Crystal, Space group, Functional, Result, measured
HfSnS4, #74, PBE, hole conductivity effective mass (directional harmonic mean) 0.464 m_e, -
ZB GaAs, -, PET-OMat-S (machine-learned potential), "Voigt–Reuss–Hill shear modulus 38.34 GPa; modulus of elasticity (Hill average) 94.53 GPa; ΔE relative to the WZ phase -3.94 meV atom⁻¹; ν_VRH 0.233; theoretical Vickers hardness (Hv, empirical model) 5.789 GPa; longitudinal wave speed cL in a polycrystal 4.674 km s⁻¹", "shear modulus 46.6 GPa, Young's modulus 124 GPa, Poisson's ratio 0.29 (sphalerite), Knoop hardness 750 kgf/mm², or 7.35 GPa (50 g load), longitudinal speed of sound 5.12 km/s"